Task: estimate the SCAN result for HfNb3O8 [Immm] (at 3 GPa).
Answer: atomic volume 11.8 A^3/atom

Q: What does r2SCAN give for orthorhombic Hg$_{3}$SeTe$_{2}$ [No. 44] (in the unit cell of Cd$_{3}$SeTe$_{2}$)?
A: The avg. NN distance r$_{NN}$ is 2.727 Å and the mean bond length between the Hg site and its 4 nearest neighbours is 2.780 Å.

Task: estimate the rev-vdW-DF2 result for monoclinic CrVTe$_{4}$ [No. 10].
Answer: net magnetic moment μ 0.60 μB per atom

Task: estimate the SevenNet-l3i5 (machine-learned potential) result for α-cristobalite SiO$_{2}$ [No. 92] (-2% uniaxial strain parallel to [001]).
Answer: atomic volume 15.0 A^3/atom
In experiments on unstrained SiO2 (P41212), the volume is 14.11 Å³/atom (10 K, diffraction).

Q: What does SevenNet-0 (machine-learned potential) give for a sheet of VSSe (+0.5% biaxial strain in its plane)?
A: The strain-induced change in total energy is 0.213 meV/atom and the average in-plane stress (tensile positive) is 0.216 N/m.

Q: What does PW91 give for orthorhombic GaB$_{2}$As$_{3}$ [No. 44] (ε$_{biax}$ = +1% in the (001) plane, all other strains zero)?
A: The electron effective mass m* is 0.28 m₀.

Q: What does optB86b-vdW give for ReSSe [P-6m2] (remark: doubtful: it includes the strain energy of another functional's geometry)?
A: The formation enthalpy is -0.24 eV per atom.

Task: estimate the PBEsol result for Si2N2O [Cmc21] (-2% biaxial strain in the (010) plane).
Answer: longest Si–X distance (X = first-shell neighbor) 1.727 Å and (010) out-of-plane strain 0.846 %

Task: estimate the PBE+D3(BJ) result for orthorhombic ordered W$_{0.25}$Mo$_{0.75}$S$_{2}$ [No. 44] ((010) biaxial strain, ε = -2.25%).
Answer: atomic volume 16.7 A^3/atom

Q: What does PBE give for monoclinic SnSi$_{5}$Ge$_{6}$ [No. 8] (+2.4% strain along [100], no Poisson relaxation)?
A: The avg. NN distance r$_{NN}$ is 2.461 Å, the minimum distance from Sn to its nearest neighbors is 2.608 Å and the longest Sn–X distance (X = first-shell neighbor) is 2.682 Å.

Task: estimate the PBE result for cubic ordered In$_{0.25}$Ga$_{0.75}$As [No. 215].
Answer: atomic volume 25.2 A^3/atom

Q: What does HSE03 give for rhombohedral KNaNb$_{2}$O$_{6}$ [No. 160] ([0001], [1$\bar{1}$00] shear strain component = +3.6%)?
A: The calculated VBM–CBM gap is 3.31 eV.

Task: estimate the PBE result for V2GaN [P63/mmc] (+2% uniaxial strain along [0001]).
Answer: average transverse strain -0.760 %

Q: What does PBE+D3(BJ) give for WMoS4 [R3m] (+2.25% biaxial strain in the (0001) plane)?
A: The a-axis lattice constant is 3.225 Å, the cell length c is 35.67 Å, the mass density is 6.325 g cm⁻³, the avg. NN distance r$_{NN}$ is 2.419 Å, the minimum distance from S to its nearest neighbors is 2.415 Å and the longest S–X distance (X = first-shell neighbor) is 2.422 Å.

Task: estimate the PBEsol result for rhombohedral Al$_{8}$P$_{4}$Sb$_{3}$As [No. 160] ((0001) biaxial strain, ε = -1.5%).
Answer: electron effective mass m* 0.31 m₀

Task: estimate the r²SCAN+rVV10 result for KMnBi [P4/nmm].
Answer: Hill-averaged shear modulus G$_{H}$ 14.77 GPa, isotropic Young's modulus in the Voigt–Reuss–Hill (VRH) scheme 37.25 GPa, largest local magnetic moment (spin contribution) 4.262 Bohr magnetons, Poisson's ratio (Voigt–Reuss–Hill average) 0.261 and longitudinal sound speed in the polycrystalline material 2.886 km/s
Experimentally, KMnBi (P4/nmm) has an ordered moment of 4.5 μB (for Mn, give or take 0.1, at 8.5 K, by neutron diffraction, on a powder).